DFT results

α-MnAs (P63/mmc); PBE; volume per atom 15.9 Å³ per atom; vs lab value: MnAs (Pnma): volume 16.73 Å³/atom (diffraction)
(110) B2HfTa surface (P4/mmm), thickness t = 7.0 Å; PET-OMAD-S (machine-learned potential); γ_surf 2.12 J/m2
(110) CoMnNiPt surface (Pmm2), thickness t = 4.3 Å; PBE; theoretical band gap 0.00 eV
AlBN2 (Pmc21); PBEsol; volume per atom 8.1 Å³ per atom